Calculated properties

trigonal AuBSe2 in P3m1, biaxial ε∥ = -4.5%, (0001) plane | WC | near-Fermi-level density of states (DOS, window half-width ≈ 0.2 eV) 0.208 states/eV per atom
hexagonal RbVF3 (rubidium vanadium fluoride) in P6_3/mmc | GGA-PBE | total magnetic moment per atom 0.60 Bohr magnetons per atom
trigonal ordered ZnS0.5Se0.5 in P3m1, biaxial ε∥ = -0.75%, (0001) plane | DFT-LDA (remark: without LO-TO splitting) | maximum zone-center phonon frequency (no LO-TO splitting) 315 cm-1
orthorhombic Cd6S3SeTe2 in Pmm2 | Stillinger-Weber (force field) | lowest optical phonon frequency at Γ (imaginary shown as negative) 42.79 cm-1
monoclinic Ti3VSi3Ge in Pm | r²SCAN (remark: doubtful: it includes the strain energy of another functional's geometry) | formation enthalpy -0.63 eV atom⁻¹
Ga5PSb4 in P4/mmm, at 6 GPa | r²SCAN | average volume per atom 19.9 Å3/atom
monoclinic CrTiCN in Cm, +3.6% biaxial strain parallel to (001), zero out-of-plane strain | SCAN | theoretical band-gap energy 0.00 eV
MoSe2 (molybdenum selenide), 2D slab | rSCAN | theoretical band-gap energy 1.51 eV
hexagonal B2NP in P-6m2 | rev-vdW-DF2 | average volume per atom 12.3 Å3/atom
cubic intermetallic LuScAuGa in F-43m | GGA-PBEsol | near-Fermi-level density of states (DOS, window half-width ≈ 0.2 eV) 0.671 states/eV per atom | Fermi velocity averaged over the Fermi surface 3.816 10⁵ m/s
monoclinic SnGa4Se7 (tin gallium selenide) in Pc, uniaxially strained by +1% along [001] | r²SCAN | average volume per atom 27.3 Å3/atom; vs observed: unstrained SnGa4Se7 (Pc): volume 26.25 Å³/atom (293 K, diffraction)
tetragonal intermetallic Ta2NbWRu4 in P4mm | GGA-PBEsol | formation enthalpy -0.13 eV atom⁻¹
tetragonal intermetallic Al2Pt in I4/mcm | GGA-PBEsol | average volume per atom 16.1 Å3/atom; vs observed: Al2Pt (Fm-3m): volume 17.20 Å³/atom (diffraction)
SbBP2 in P3m1, at 3 GPa | GGA-PBEsol | near-Fermi-level density of states (DOS, window half-width ≈ 0.4 eV) 0.291 states/eV per atom
cubic intermetallic Cu2AuSn in Fm-3m | PET-OMat-S (machine-learned potential) (remark: without LO-TO splitting) | maximum zone-center phonon frequency (no LO-TO splitting) 150 cm-1
tetragonal ScGaAlN3 (scandium gallium aluminum nitride) in I4mm, biaxial ε∥ = -3%, (001) plane | GW (G₀W₀@PBE) | theoretical band-gap energy 1.75 eV